Simulation summary

chalcopyrite AgAlS2 (I-42d), (110) surface, 4.0 Å film by PW91 => calculated band gap 2.72 eV; vs experimental value: bulk AgAlS2 (I-42d): band gap 3.13 eV (single crystal, room-temperature gap)
orthorhombic tridymite (silica) (C222₁, #20), (110) face, film 13.2 angstroms in thickness by HSE06 hybrid DFT => calculated band gap 3.21 eV; vs experimental value: bulk SiO2 (phase not stated): band gap 9.0 eV (indirect)
CuBi (P63/mmc) by DFT (PBEsol) => calculated band gap 0.00 eV; vs experimental value: band gap 0 eV (NiAs type, a metal, no gap)
ordered Ga₀.₅Al₀.₅N(112̄0) (P3m1, #156), film 7.8 angstroms in thickness by DFT-LDA => calculated band gap 2.20 eV
Hf3 N6 Ti2 Zr1(100) (C2/m, #12), film 4.7 angstroms in thickness by DFT (PBEsol) => calculated band gap 0.00 eV
β-GaS (P63/mmc), sheet, 4 layers by r2SCAN meta-GGA => calculated band gap 2.02 eV; vs experimental value: GaS (beta-GaS, hexagonal layered, P63/mmc): band gap 2.44 eV (few layers, 10.3 nm, spectroscopic imaging ellipsometry)
ordered GaSe₀.₅S₀.₅ (P3m1, #156), two-dimensional structure, 2-layer slab by HSE06@PBE => calculated band gap 2.45 eV
SnO2, (100) film, about 12 Å thick, with S for the outermost O by HSE06 hybrid DFT => calculated band gap 0.66 eV
Co1 Ge1 Ni1 Si3(112̄0) (R3m, #160), film 5.8 angstroms in thickness by DFT (PBE) => calculated band gap 0.00 eV
germanium (P4₃2₁2, #96) by HSE06@PBE => calculated band gap 0.65 eV
Al1 B1 N2 (Cm, #8) by HSE06@PBE => calculated band gap 4.27 eV
NiAs-type chromium monotelluride(112̄0) (P6₃/mmc, #194), film 8.1 angstroms in thickness by HSE03 => calculated band gap 0.00 eV; vs experimental value: bulk CrTe (B8_1 (NiAs type), P63/mmc): band gap 0 eV (metallic, no gap)